Computed values

[GGA-PBE] Na₂CoSnO₄ [C2/m], under biaxial strain of +1% in the (001) plane: volume = 12.0 Å³ per atom
[SevenNet-l3i5 (machine-learned potential)] ordered Zr₀.₅Ti₀.₅Se₂ [P4̄m2]: volume = 23.3 Å³ per atom [expt.: Zr0.5Ti0.5Se2 (P2/m): volume 23.13 Å³/atom (diffraction)]
[GGA-PBEsol] ScAu₂ [P6/mmm], at a pressure of 3 GPa: volume = 18.0 Å³ per atom
[GGA-PBE] TaWCo₆ [P6̄m2]: volume = 11.8 Å³ per atom
[GFN1-xTB (tight binding)] 4H-silicon carbide [P6₃mc], under biaxial strain of -4.5% in the (0001) plane: volume = 10.5 Å³ per atom [expt.: unstrained SiC (R3m): volume 10.33 Å³/atom (diffraction)]
[r²SCAN] VWN [Cm]: volume = 11.4 Å³ per atom
[GGA-PBEsol] MgReSbBi [I4/mmm]: volume = 22.2 Å³ per atom
[GGA-PBE] CsTlI₂ [P4/mmm]: volume = 44.8 Å³ per atom